Crystal  Symmetry  Case  Method  Result  measured
LiTlCl<sub>2</sub>  Cmcm, no. 63  -3% biaxial strain parallel to (010)  sX-LDA  calculated VBM–CBM gap 3.58 eV  -
NaZn2AlTe4  I-42m  -  hybrid DFT (HSE06)  volume per atom 31.5 A^3/atom  -
A-type yttrium sesquioxide  P-3m1, no. 164  uniaxial strain ε = +1.5% along [1-100]  PET-MAD-S 1.6 (machine-learned potential)  volume per atom 13.6 A^3/atom  unstrained Y2O3 (Ia-3): volume 14.87 Å³/atom (diffraction)
BaCu2SiS4  I-42m  on the lattice of SrCu2SiS4  DFT (r2SCAN)  lowest optical phonon frequency at Γ (imaginary shown as negative) 61.15 1/cm; average high-frequency dielectric constant 6.564; long-wavelength index of refraction (isotropic average) 2.562  -
Ru<sub>2</sub>IrSi<sub>3</sub>  P4/mmm, no. 123  -  rev-vdW-DF2  volume per atom 12.9 A^3/atom  -
TaCu<sub>3</sub>  P4/mmm, no. 123  -  hybrid DFT (HSE06)  density of states N(E) averaged over approximately E<sub>F</sub> ± 0.4 eV 0.847 states/eV per atom; highest Γ-point phonon frequency of the simulation cell 161.6 1/cm  -
CsZn4BiAs2  P4/mmm  -  DFT (r2SCAN)  volume per atom 25.4 A^3/atom  -
YNi2GeP  I4mm  -  DFT (PBEsol)  density of states N(E) averaged over approximately E<sub>F</sub> ± 0.2 eV 0.450 states/eV per atom; G<sub>H</sub> 75.27 GPa; Young's modulus E in the Hill approximation 192.8 GPa; elastic stiffness c11 247.7 GPa; elastic stiffness c12 69.48 GPa; elastic stiffness c13 113.5 GPa  -
Ba<sub>3</sub>P<sub>2</sub>O<sub>2</sub>Se<sub>6</sub>  P-3m1, no. 164  cell parameters taken from Ba<sub>3</sub>P<sub>2</sub>O<sub>2</sub>S<sub>6</sub>  HSE03  calculated lowest direct bandgap 1.424 eV  -
aluminium nitride  R3m, no. 160  under an applied pressure of 5 GPa  DFT (r2SCAN)  lowest optical phonon frequency at Γ (imaginary shown as negative) 144.9 1/cm; directionally averaged lattice thermal conductivity κ<sub>L</sub> at 300 K 259.5 W/(m K); κ<sub>L</sub> perpendicular to c at 300 K 285.9 W/(m K); orientation-averaged phonon thermal conductivity at 300 K for isotopically pure material 259.9 W/(m K)  AlN (P63mc) at ambient pressure: thermal conductivity 285 W/(m K) (295 K); AlN (wurtzite, P63mc) at ambient pressure: thermal conductivity 2.5 W/(cm K), or 250 W/(m K) (single crystal, 300 K)
ZnPbSn<sub>2</sub>Te<sub>4</sub>  P2/m, no. 10  -  PET-OMAD-S (machine-learned potential)  G<sub>H</sub> 19.71 GPa; Young's modulus E in the Hill approximation 51.51 GPa; Poisson's ratio (Hill) 0.307; longitudinal wave velocity of the polycrystalline aggregate 3.136 km/s; polycrystalline shear wave velocity 1.655 km/s; θ<sub>D</sub> from the mean sound velocity 178.4 K  -
ZnAl<sub>2</sub>SnO<sub>6</sub>  P-3m1, no. 164  -  SevenNet-0+D3(BJ) (machine-learned potential)  lowest optical phonon frequency at Γ (imaginary shown as negative) 47.29 1/cm  -